crystal	symmetry	system	method	remark	result	lab value
NaRbKSb	F-43m	-	PET-OMat-S+D3(BJ) (machine-learned potential)	-	atomic volume 37.0 Å^3/atom	-
Rh2O3(II)-type Ga2O3	-	-	evGW0@PBEsol	-	computed direct band gap 4.713 eV	Ga2O3 (β, C2/m): smallest direct gap = 4.9 eV (ARPES)
NbNi5	#189	-	r2SCAN	-	lowest optical-branch frequency at the BZ center (negative for an imaginary mode) 149.8 cm-1	-
CdBi2Te2Se2	#5	-	PET-OMat-S (machine-learned potential)	without LO-TO splitting	highest phonon wavenumber at q = 0 (without LO–TO splitting) 155 cm-1	-
MnP-type NiSi	-	-	r2SCAN	-	atomic volume 11.9 Å^3/atom	volume = 12.09 Å³/atom (diffraction)
TiTeSe2S2	#2	-	r²SCAN+D3(BJ)	-	atomic volume 23.5 Å^3/atom	-
HfSnPt3Se10	P3m1	at 1.5 GPa	OFR2	-	density of states within about 0.4 eV of the Fermi energy 0.178 states/eV per atom	-
IrAg7	#225	under biaxial strain of -1.5% in the (001) plane	r²SCAN+SOC	-	computed bandgap energy 0.00 eV	-
CuSn4	#68	-2% axial strain in the [010] direction	r2SCAN	-	computed bandgap energy 0.00 eV	-
FePd7	#225	-	HSE06	-	formation enthalpy -0.21 eV atom⁻¹	-
ZrSn2S3Se3	P3m1	-	rVV10	-	formation enthalpy -0.76 eV atom⁻¹	-
PdCu5	P-62m	on the lattice of PdZn5	r2SCAN	-	average nearest-neighbor distance ⟨dNN⟩ 2.660 Å; mean Cu-site bond distance (CN = 12) 2.698 Å	-